r²SCAN+rVV10 run on Ga4GeSb2Se (I-4, No. 82) finished: enthalpy of formation = -0.26 eV/atom
r²SCAN+rVV10 run on Ag7Sn3 (C2/m, No. 12) finished: enthalpy of formation = 0.05 eV/atom
DFT-r2SCAN run on Cu2HgSnTeS3 (Cm, No. 8) finished: volumetric mass density = 5.95 g/cm^3, energy relative to competing phases = 70 meV per atom, cohesive energy Ec = 3.14 eV/atom
r²SCAN+rVV10 run on LaBi3Te6 (P21/m, No. 11) finished: G = 14 GPa, Young's modulus of elasticity = 36 GPa
DFT-r2SCAN run on La4Zn2O (Fd-3m), (100) surface finished: r2SCAN-calculated energy of nondissociative adsorption of H2 = -0.23 eV
r²SCAN+D4 run on Ho2SiBr2 (R-3m, No. 166) finished: V/N = 28.4 Å3/atom
DFT-r2SCAN run on Nb2CH2 (P-3m1, No. 164) finished: calculated energy gap = 0.00 eV
the study of a defect (r²SCAN, along one configuration coordinate) run on Mg3HgS4 (P-43m), Li on Hg's site finished: FWHM of the defect emission band at 300 K = 0.51 eV, defect Huang-Rhys factor S = 27.9
DFT-r2SCAN run on TiIn (P4/mmm), (201) surface finished: vacuum work function = 3.93 eV
DFT-r2SCAN run on Ca4IrO6 (R-3c, No. 167) finished: V/N = 12.7 Å3/atom [observed: volume = 12.59 Å³/atom (293 K, diffraction)]
DFT-r2SCAN run on Mn5Fe2 (C2/m), (31-1) surface, slab: large finished: adsorption energy E_ads of C at the r2SCAN level = 1.25 eV, adsorption energy E_ads of O at the r2SCAN level = -1.66 eV, difference in adsorption energies (C minus O) at the r²SCAN level = 2.90 eV
r²SCAN+rVV10 run on Ag2BeSnSeS3 (Cm) finished: magnetic moment per atom = 0.00 μ_B/atom